formula	symmetry	system	functional	remark	result	experiment
rhombohedral SrScFeMnO₆	R3	-	PET-OMat-S (machine-learned potential)	-	softest optical mode frequency at q = 0 (negative if unstable) 125.8 cm^-1	-
orthorhombic Sr₂HfTiO₆	Amm2	-	DFT (PBE)	-	volume 13.5 Å3/atom	-
1T-chromium diselenide	-	(0001)-plane biaxial strain: +3%	vdW-DF-cx	-	DOS within ~0.2 eV of E_F 0.594 states/eV per atom; Fermi velocity averaged over the Fermi surface 3.851 10⁵ m/s; spin polarization around the Fermi energy 63.67 %; largest single-site spin moment (m_max) 2.555 Bohr magnetons	-
hexagonal Y₂Fe₃Co₅B₂	P6/mmm	-	DFT (PBE)	-	E_f -0.27 eV atom⁻¹	-
trigonal Al₂B₄N₅Sb	P3m1	-	MACE-MPA-0 (machine-learned potential)	doubtful: it includes the strain energy of another functional's geometry	E_f -0.12 eV atom⁻¹	-
rhombohedral CoNiSi₄	R-3m	pressurized to 2.5 GPa	DFT (r2SCAN)	-	DOS within ~0.2 eV of E_F 0.163 states/eV per atom	-
Sr2HfSnO6	P4/mmm	-	DFT (PBE)	-	E_f -2.80 eV atom⁻¹	-
cubic perovskite cesium lead trifluoride	-	(001)-plane biaxial strain: +0.75%	DFT (PBEsol)	-	theoretical VBM–CBM gap 2.55 eV	-
cubic Mg₂OsH₆	Fm-3m	(111)-plane biaxial strain: -1%	SevenNet-0 (machine-learned potential)	-	softest optical mode frequency at q = 0 (negative if unstable) 124.3 cm^-1	-
BaAgV2F11	I4/m	-	PBE+U	-	net magnetic moment μ 0.13 μ_B/atom	-
antimony tritelluride	-	isolated sheet	PBE+SOC	-	E_vac − E_VBM 4.96 eV	-
orthorhombic PZT 50/50	Pmm2	+1% equibiaxial strain in (001), other strain components zero	DFT (PBEsol)	-	average nearest-neighbor distance 2.038 angstrom; d_min(Pb–first shell) 2.467 angstrom; longest center-to-vertex distance in the Pb coordination polyhedron 2.936 angstrom	-
Ta₃AlC₂ MAX phase	-	(0001)-plane biaxial strain: +2%	DFT (PBE)	-	theoretical VBM–CBM gap 0.00 eV	-
rhombohedral ordered Si₀.₅Ge₀.₂₅Sn₀.₂₅	R3m	sheared by +1.5% between the [11-20] and [0001] axes	PET-OMat-S (machine-learned potential)	-	strain energy per atom 0.627 meV atom⁻¹; σ_shear 0.525 GPa	-
orthorhombic ordered Ge₀.₂₅Si₀.₇₅O₂	Cmmm	-	TPSS	-	CBM effective mass 0.41 m_0	-
monoclinic IrNiGeSi	Pm	-	r2SCAN+rVV10	doubtful: it includes the strain energy of another functional's geometry	E_f -0.48 eV atom⁻¹	-
tetragonal Ba₂SnPbO₆	P4/mmm	-	DFT (PBE)	-	E_f -1.90 eV atom⁻¹	-
orthorhombic Ni₅Ga₃	Cmmm	uniaxial strain ∥ [001]: +2%	DFT (r2SCAN)	-	DOS within ~0.2 eV of E_F 0.486 states/eV per atom; strain energy per atom 2.262 meV atom⁻¹; axial stress under uniaxial loading (tensile positive) 3.099 GPa	-
W2TiRuO8	Pm	-	PET-OMAD-S (machine-learned potential)	-	G_H 101.2 GPa; VRH-averaged elastic modulus E 265.1 GPa	-
cubic copper monoselenide	Fm-3m	-	DFT (PBEsol)	-	mass density 7.343 g cm⁻³; average nearest-neighbor distance 2.526 angstrom; unit cell dimension a 5.052 angstrom; shortest distance between copper and a neighbouring atom 2.526 angstrom	CuSe (P63/mmc): density 5.99 g/cm³ (298 K)
monoclinic FeCoNi₂	Cm	(001)-plane biaxial strain: +2%	DFT (PBE)	-	DOS within ~0.2 eV of E_F 0.887 states/eV per atom; Fermi velocity averaged over the Fermi surface 2.941 10⁵ m/s; spin polarization around the Fermi energy -65.83 %; largest single-site spin moment (m_max) 2.730 Bohr magnetons	-
Bi	P4/nmm	-	DFT (LDA)	doubtful	volume 32.8 Å3/atom	Bi (R-3m): volume 34.99 Å³/atom (4 K, diffraction)
monoclinic TiMoGe₂Si₂	C2	+2.4% equibiaxial strain in (100), other strain components zero	PET-OMat-S (machine-learned potential)	-	strain energy per atom 18.91 meV atom⁻¹; average in-plane stress (σ_xx + σ_yy)/2 (tensile > 0) 8.111 GPa	-
HfZrSi2O8	P2	-	DFT (r2SCAN)	-	volume 11.1 Å3/atom	-